First-principles data

Q: What does Stillinger-Weber (force field) give for CdS (R3m, No. 160)?
A: The cell volume per atom is 24.8 Å³/atom.
Measurements on CdS (F-43m) find a volume of 24.81 Å³/atom (diffraction).

Task: estimate the hybrid DFT (HSE06) result for Sr2PtNiO6 (R-3, No. 148) (remark: doubtful).
Answer: calculated energy band gap 0.70 eV

Task: estimate the DFT (LDA) result for NaZnF3 (R3c).
Answer: lowest zone-center optical phonon frequency (negative if imaginary) 128.8 cm^-1

Task: estimate the DFT (PBEsol) result for WCo2Ni (P4/mmm, No. 123).
Answer: cell volume per atom 11.3 Å³/atom

Task: estimate the DFT (r2SCAN) result for Hf2Nb2WC5 (R3m, No. 160) (at 3 GPa).
Answer: cell volume per atom 11.4 Å³/atom

Task: estimate the DFT (PBEsol) result for Pb2AgCuS2F2 (P-4m2, No. 115).
Answer: Im(ñ) at 193 nm 2.001

Q: What does DFT (PBEsol) give for SrRh2Ga2 (Fddd, No. 70)?
A: The bulk elastic modulus is 87 GPa.

Q: What does MACE-MPA-0+D3(BJ) (machine-learned potential) give for ordered Zn0.5Cd0.5S0.25Se0.25Te0.5 (Amm2, No. 38) (ε_biax = -1.6% in the (001) plane)?
A: The cell volume per atom is 27.3 Å³/atom.

Q: What does DFT (r2SCAN) give for Pt2Si3 (P63/mmc, No. 194) (ε_biax = +1% in the (10-10) plane)?
A: The near-Fermi-level density of states (DOS, window half-width ≈ 0.2 eV) is 0.259 states/eV per atom, the strain energy E_s is 2.562 meV/atom and the average in-plane stress (tensile positive) is 2.582 GPa.

Task: estimate the MGGAC result for TiCr2 (Fd-3m) (-2.4% uniaxial strain along [111]) (remark: doubtful: the k-mesh, or the interpolation on it, may be too coarse).
Answer: near-Fermi-level density of states (DOS, window half-width ≈ 0.2 eV) 0.475 states/eV per atom

Task: estimate the DFT (r2SCAN) result for TiPtNi2Si4 (Pm, No. 6).
Answer: calculated energy band gap 0.00 eV

Task: estimate the PBEsol+DMFT result for CrSCl (Pmmn, No. 59) (+1% biaxial (001) strain at constant perpendicular cell length).
Answer: maximum PM-phase persistent d-shell moment 3.130 μ_B and largest instantaneous d-electron local moment 3.326 μ_B

Task: estimate the MS0 result for HfSnSe2Te2 (C2/m, No. 12) (remark: doubtful: it includes the strain energy of another functional's geometry).
Answer: E_form -0.63 eV atom⁻¹

Q: What does DFT (LDA) give for Ta4N5 (I4/m, No. 87)?
A: The near-Fermi-level density of states (DOS, window half-width ≈ 0.2 eV) is 0.178 states/eV per atom.

Task: estimate the r2SCAN+D3(BJ) result for C6H22F4N2Sn (P-1, No. 2).
Answer: average electron effective mass 0.81 m₀

Q: What does DFT (PBEsol) give for ordered InTa0.5Nb0.5O4 (P2, No. 3) (ε_biax = -2.4% in the (010) plane)?
A: The cell volume per atom is 11.8 Å³/atom.